{"formula": "SnPb2S3", "sg": "Immm", "case": "+3% biaxial strain in the (001) plane", "xc": "LAK", "theoretical minimum vertical band gap [eV]": 0.852}
{"formula": "CaH2GeO4", "sg": "I-42d", "xc": "HSE06@PBE", "theoretical minimum vertical band gap [eV]": 6.249}
{"formula": "HfZr₂SnO₈", "sg": "Amm2", "case": "(010) in-plane biaxial strain of +1%", "xc": "PBE", "theoretical minimum vertical band gap [eV]": 2.762}
{"formula": "ZnTe", "sg": "F-43m", "case": "+1% biaxial strain in the (001) plane", "xc": "LDA", "theoretical minimum vertical band gap [eV]": 0.748, "experiment": "unstrained ZnTe (cubic, F-43m): band gap = 2.25 eV (300 K)"}
{"formula": "K2TiF6", "sg": "P-3m1", "case": "+1.5% shear strain between [11-20] and [1-100]", "xc": "PBE", "theoretical minimum vertical band gap [eV]": 4.828}
{"formula": "YCd4SbO4", "sg": "P4/mmm", "xc": "r2SCAN", "theoretical minimum vertical band gap [eV]": 0.330}
{"formula": "TiPI", "sg": "P3m1", "case": "at 1 GPa", "xc": "r²SCAN+rVV10+SOC", "theoretical minimum vertical band gap [eV]": 0.708}
{"formula": "Sn₃PtS₈", "sg": "R3̄m", "case": "(0001) plane strained biaxially by +1.6%, remaining dimensions unchanged", "xc": "PBEsol", "theoretical minimum vertical band gap [eV]": 0.988}
{"formula": "GaB₄N₅", "sg": "R3m", "case": "(101̄0) in-plane biaxial strain of +2%", "xc": "r2SCAN", "theoretical minimum vertical band gap [eV]": 2.889}
{"formula": "InGaN₂", "sg": "Cm", "case": "-1% [010] uniaxial strain", "xc": "GLLB-SC", "theoretical minimum vertical band gap [eV]": 1.009, "experiment": "In0.5Ga0.5N (alloy, wurtzite, P63mc): band gap = 1.75 eV (film, 295 K, optical absorption)"}
{"formula": "AlBN2", "sg": "Amm2", "case": "at 6 GPa", "xc": "HSE06@PBE", "theoretical minimum vertical band gap [eV]": 4.056}
{"formula": "marcasite-type FeSe₂", "sg": "Pnnm", "xc": "PBEsol", "theoretical minimum vertical band gap [eV]": 0.906}
{"formula": "Ga2SeS", "case": "sheet", "xc": "r2SCAN", "theoretical minimum vertical band gap [eV]": 2.560}
{"formula": "KLaSn₂O₆", "sg": "P4/mmm", "case": "(001) plane strained biaxially by +1.5%, remaining dimensions unchanged", "xc": "PBE", "theoretical minimum vertical band gap [eV]": 1.361}
{"formula": "WS2", "sg": "P63/mmc", "case": "+2.4% uniaxial strain along [11-20]", "xc": "PBE", "theoretical minimum vertical band gap [eV]": 1.707, "experiment": "unstrained WS2 (P63/mmc): smallest direct gap = 1.97 eV (spectroscopic ellipsometry)"}
{"formula": "LaBiAl₂O₆", "sg": "I4̄2m", "xc": "HSE06@PBE", "theoretical minimum vertical band gap [eV]": 4.175}
{"formula": "SnC", "sg": "P6₃mc", "xc": "r2SCAN", "theoretical minimum vertical band gap [eV]": 1.033}
{"formula": "SnSi₇C₈", "sg": "P3m1", "xc": "HSE06@PBE", "theoretical minimum vertical band gap [eV]": 3.552}
{"formula": "wurtzite AlP", "sg": "P6₃mc", "xc": "PBEsol", "theoretical minimum vertical band gap [eV]": 2.315, "experiment": "AlP (F-43m): smallest direct gap = 3.6 eV (298 K)"}
{"formula": "WSe₃", "sg": "P4/ncc", "case": "(001) in-plane biaxial strain of -1.5%", "xc": "HSE06@PBE", "theoretical minimum vertical band gap [eV]": 0.776}
{"formula": "wurtzite ZnS", "xc": "PBE0@PBE", "theoretical minimum vertical band gap [eV]": 3.963, "experiment": "band gap = 3.91 eV (2H, 2 K, gap at Gamma)"}
{"formula": "hexagonal LiO", "sg": "P6₃/mmc", "xc": "PBE0@PBE", "theoretical minimum vertical band gap [eV]": 5.227, "experiment": "optical gap = 3.0 eV (powder, 295 K, UV/Vis diffuse reflectance)"}
{"formula": "W₂S₃Se", "sg": "Pmc2₁", "xc": "PBE+D3(BJ)", "theoretical minimum vertical band gap [eV]": 1.343}
{"formula": "Ca2RuH6", "sg": "Fm-3m", "xc": "r2SCAN", "theoretical minimum vertical band gap [eV]": 2.853}